At the MACE-MPA-0 (machine-learned potential) level, a Ru_Co center (site 1 of 4) in Sc3Co8Sn (space group P3m1) (on 1 of 24 sublattice sites) shows a substitution energy of -0.01 eV.
According to HSE06 hybrid DFT, a (100)-oriented surface of Ag3AsS4 (space group I-42m) (11.3 Å slab) has a computed band gap of 2.07 eV.
At the HSE06 hybrid DFT level, a (100)-oriented surface of RbCrI3 (space group C2/m) (20.4 Å slab) shows an ionization potential of 5.18 eV.
According to HSEsol, the (010) surface of Mg3SeTe2 (space group Cc) (20.0 Å film) has a computed smallest direct gap of 3.113 eV.
At the r2SCAN+D3(BJ) level, the (110) surface of Zr2NbAg (space group P4/mmm) (4.8 Å film) shows a density of states within about 0.2 eV of the Fermi level of 1.118 states/eV per atom.
At the EAM (force field) level, Pd3CuAu4 (space group Cmmm) shows a transverse speed of sound in a polycrystal of 1.578 km/s and an elastic Debye temperature of 213.1 K.
At the vdW-DF3-opt2 level, a (11-20)-cut slab of Ba5Sr2 (approx. thickness: 10 Å, orientation: {110} (parent cubic basis), substitution: La for outermost Ba) shows a density of states within about 0.2 eV of the Fermi level of 1.698 states/eV per atom.
According to MACE-MPA-0 (machine-learned potential), a (010)-oriented surface of ScInN2 (space group Pmma) (8.1 Å slab) has a surface energy of 1.63 J/m².
At the optPBE-vdW level, Ir substituting for Pt (site 2 of 3) in Pt3Si (space group C2/m) (1 in 24) shows a density of states within about 0.4 eV of the Fermi level of 0.382 states/eV per atom.
At the SevenNet-0 (machine-learned potential) level, a neutral V_Pd center in BaSrPdAl (space group R3m) (28 atoms per supercell, pure elements as reference) shows a defect formation energy of 2.16 eV.
At the HSE06 hybrid DFT level, a (100)-oriented surface of Si2GeSn (space group P2/m) (6.7 Å film with H-terminated surfaces) shows an electron affinity of 3.68 eV.
At the rMS-RPBEl level, a (100)-oriented surface of LiMgBN2 (space group I-4m2) (15.1 Å slab) (remark: doubtful: it includes the strain energy of another functional's geometry) shows a surface energy of 0.62 J/m².
At the MACE-MPA-0 (machine-learned potential) level, the (110) surface of Ru2Pt2NiAl5 (space group P4/mmm) (6.4 Å film) shows a surface energy of 1.60 J/m².
According to HSE06 hybrid DFT, MgZr6N (space group P-1) has a density of states within about 0.4 eV of the Fermi level of 0.654 states/eV per atom.
According to HISS, a (101)-oriented surface of YGa6 (space group P4/nbm) (9.2 Å slab) (remark: doubtful: it includes the strain energy of another functional's geometry) has a surface energy of 1.06 J/m².
According to HSE06 hybrid DFT, SnHfS3 (space group Pnma) has a computed band gap of 1.83 eV.
At the r2SCAN+rVV10 level, an Ir_Pt center in TiMnPtAl (space group F-43m) (on 1 of 8 sublattice sites) (remark: doubtful: the moment doesn't fit the electron count, so bands are partly filled on this k-mesh) shows a net spin moment of the cell of 20.11 μB and a largest spin moment on one atom of 3.949 μB.
According to HSE06 hybrid DFT, Y2OS2 (space group P21/c) has a volume of 19.2 Å³ per atom. In experiments on Y2OS2 (P21/c), the volume is 19.20 Å³/atom (293 K, diffraction).
According to HSE06 hybrid DFT, a neutral Si_Sn center (next to 3 Ge and 1 Si) in SnGeSi4 (space group P3m1) (36 atoms per supercell, pure elements as reference) (remark: doubtful: it includes the strain energy of another functional's geometry) has a defect formation energy of -0.56 eV.
According to DFT-LDA, a two-dimensional structure of ZnBi2F12 has an electron affinity of 8.39 eV.
According to HSE06 hybrid DFT, a (001)-oriented surface of Na2AgCl3 (space group Immm) (11.7 Å slab) has a computed band gap of 4.03 eV.
At the DFT (PBEsol) level, a Co_Pt center (site 1 of 3) in BaPt2P3 (space group P21/c) (on 1 of 8 sublattice sites) shows a substitution energy of 1.25 eV.
According to WC, PdAu3Ag5Sn3 (space group P3m1) has a density of states within about 0.4 eV of the Fermi level of 0.339 states/eV per atom.
According to HISS, a (11-20)-oriented surface of RbLi2BiCl6 (space group R-3) (6.6 Å slab) (remark: doubtful: the cells may differ in a second way, such as a distortion that only some of them made, so their differences needn't come from the stated change) has a computed band gap of 5.10 eV.